First-principles data

When corundum-type In2S3 is calculated with r2SCAN, the volume is 22.3 Å³ per atom. In the lab, it shows a volume of 21.83 Å³/atom (diffraction).

We ran r2SCAN on a disordered solid solution of TixCe1−xO2 (x = 0.925) (Pbca, #61) and found that its volume is 11.1 Å³ per atom.

When a disordered solid solution of Al2.5Rh1.5C3 (R-3m, #166) is calculated with r2SCAN (remark: The cell didn't keep the structure that is given, since its atoms moved up to 0.9 Å from their sites, so its values are those of a distorted form; Its Rh was calculated without spin, though such an ion may have a moment. In our three tests the state with spin was the lower, so these values may be a wrong state's), the volume is 11.7 Å³ per atom.

When a disordered solid solution of TixHf1−xO2 (x = 0.75) (Pbca, #61) is calculated with r2SCAN, the volume is 11.3 Å³ per atom.

When a disordered solid solution of Pt2Si1.5Sn1.5 (P6_3/mmc, #194) is calculated with r2SCAN, the volume is 18.9 Å³ per atom.

When monoclinic Tl2InTaCl8 (P2/m, #10) is calculated with r²SCAN+rVV10, the volume is 31.4 Å³ per atom.

We ran r2SCAN on a disordered solid solution of BaZrxTi1−xO3 (x = 0.095) (Pm-3m, #221) (remark: The cell didn't keep the structure that is given, since the atoms of one kind of site moved 0.13 Å together, so its values are those of a distorted form) and found that its volume is 13.2 Å³ per atom.

We ran r2SCAN on a random alloy of Cu2CdSi0.75Ge0.25S4 (Pmn21) and found that its volume is 19.3 Å³ per atom.